r2SCAN predicts that the gold cobalt arsenide AuCoAs [P-62m] (pressurized to 5 GPa) has a net magnetic moment of 0.53 μB per atom. PBE gives Sn2Cd2Se3Te [Pmmm] (+0.75% biaxial strain in the (001) plane) a longest distance from Sn to its first shell of neighbours of 3.104 Å and a strain normal to the (001) plane of -0.663 %. PBEsol gives Al6P5As [P3m1] (pressurized to 1 GPa) a change in volume of -1.154 %. PBEsol predicts that delta-TaN [Fm-3m] has a density of states within about 0.2 eV of the Fermi level of 0.381 states/eV per atom and a mean Fermi velocity of 10.05 10⁵ m/s. LDA predicts that Sr2OCl2 [Cmmm] (remark: doubtful) has a hole mass (harmonic mean over directions) of 1.950 m_e. PBE+D3(BJ) predicts that Cd2PI [R3m] (-0.5% biaxial strain in the (0001) plane) (remark: without LO-TO splitting) has a highest zone-center phonon frequency of 297 cm⁻¹. PET-OMat-S (machine-learned potential) gives the manganese nickel cadmium carbide Mn3Ni3Cd2C2 [P4mm] an elastic constant C44 of 57.43 GPa, a Poisson's ratio (Hill average) of 0.294, a longitudinal speed of sound in a polycrystal of 5.127 km/s, a transverse speed of sound in a polycrystal of 2.770 km/s and an elastic Debye temperature of 402.7 K. LDA gives In4PAs3 [Pmm2] (+3.6% biaxial strain in the (001) plane) a volume of 27.4 Å³ per atom. r2SCAN gives Y2SiGeO7 [Cm] a volume of 13.6 Å³ per atom. LDA gives intermetallic ZrVMnOs [F-43m] a density of states within about 0.4 eV of the Fermi level of 0.527 states/eV per atom. PBE predicts that the manganese zinc oxide MnZnO2 [Pmc2_1] (biaxially strained by -3% in the (001) plane) (remark: doubtful) has a density of states within about 0.2 eV of the Fermi level of 0.063 states/eV per atom and a spin polarisation near the Fermi level of 74.13 %. SCAN gives SmS (samarium(II) sulfide) [Fm-3m] (under uniaxial strain of +2% in the [110] direction) a net magnetic moment of 2.94 μB per atom. PBE gives an ultrathin sheet of Ge2SSe (+1.2% in-plane biaxial strain) a hole mass (harmonic mean over directions) of 0.388 m_e, an energy relative to the unstrained cell of 1.639 meV/atom and a mean in-plane stress, positive in tension of 0.522 N/m. PBEsol predicts that Ga3P2Sb [P3m1] has an elastic Debye temperature of 341.4 K. PBE predicts that the yttrium nickel arsenide Y2Ni12As7 [P-6] ((0001) biaxial strain, ε_∥ = +2%, ε_⊥ = 0) has a computed band gap of 0.00 eV. PBEsol gives willemite-II trisilicon tetranitride (pressurized to 16 GPa) a lowest optical phonon at the zone centre (negative if imaginary) of 267.0 cm⁻¹. PBEsol predicts that intermetallic AgCu3In2 [Amm2] has a formation energy of 0.05 eV per atom. r²SCAN+D3(BJ) gives the lanthanum yttrium aluminum oxide LaYAl2O6 [I-42m] (biaxially strained by +2% in the (100) plane) a mean electron effective mass of 0.64 electron masses. PBEsol predicts that super-tetragonal bismuth iron oxide (cell parameters taken from BiRuO3) has a mean distance to the nearest neighbour of 2.036 Å and a mean distance from the Fe site to its 6 nearest neighbours of 1.993 Å. HSE06@PBE gives the gallium aluminum arsenide Ga5AlAs6 [P3m1] a computed smallest direct gap of 1.030 eV. LDA gives intermetallic AgCu2Ga [P4/mmm] (biaxially strained by +2% in the (001) plane) a density of states within about 0.2 eV of the Fermi level of 0.280 states/eV per atom and a mean Fermi velocity of 10.51 10⁵ m/s. PW91 gives an ultrathin sheet of ScAsSe2Te (cell parameters taken from ScSbSe2Te) (remark: doubtful) a computed band gap of 0.32 eV. LDA predicts that the hafnium titanium carbide HfTiC2 [Cmmm] (remark: without LO-TO splitting) has a highest zone-center phonon frequency of 686 cm⁻¹. r2SCAN predicts that a sheet of SnSSe (+0.75% uniaxial strain in its plane, at right angles to a shortest lattice vector) (remark: doubtful) has an electron affinity of 5.47 eV. WC predicts that Tl2CO [P3m1] has a density of states within about 0.2 eV of the Fermi level of 0.211 states/eV per atom and a mean Fermi velocity of 4.686 10⁵ m/s. SevenNet-l3i5 (machine-learned potential) gives the chromium molybdenum nitride CrMoN2 [Cm] (biaxially strained by -1.2% in the (100) plane) a volume of 9.2 Å³ per atom. PET-MAD-S 1.6 (machine-learned potential) predicts that cubic CsO4Cl [F-43m] (biaxially strained by +0.8% in the (001) plane) has a volume of 20.4 Å³ per atom. In the lab, unstrained CsO4Cl (F-43m) shows a volume of 21.01 Å³/atom (diffraction). PBEsol predicts that FeSi (iron monosilicide) [F-43m] has a density of states within about 0.2 eV of the Fermi level of 1.527 states/eV per atom, a mean Fermi velocity of 1.970 10⁵ m/s, a spin polarisation near the Fermi level of -71.21 %, a largest spin moment on one atom of 1.109 μB and an energy relative to the P213 structure of 1398 meV/atom. LDA predicts that GeSe2 [P-3m1] has a density of states within about 0.2 eV of the Fermi level of 0.313 states/eV per atom and a mean Fermi velocity of 3.691 10⁵ m/s. LDA predicts that the tungsten tin niobium sulfide WSn2NbS8 [P3m1] has a volume of 19.2 Å³ per atom. r2SCAN predicts that the iron tin nitride Fe5SnN6 [C2/m] has a density of states within about 0.4 eV of the Fermi level of 0.607 states/eV per atom, a spin polarisation near the Fermi level of -33.22 % and a largest spin moment on one atom of 3.420 μB. PBE predicts that rhombohedral perovskite cesium tribromogermanate has a lowest optical phonon at the zone centre (negative if imaginary) of 18.55 cm⁻¹.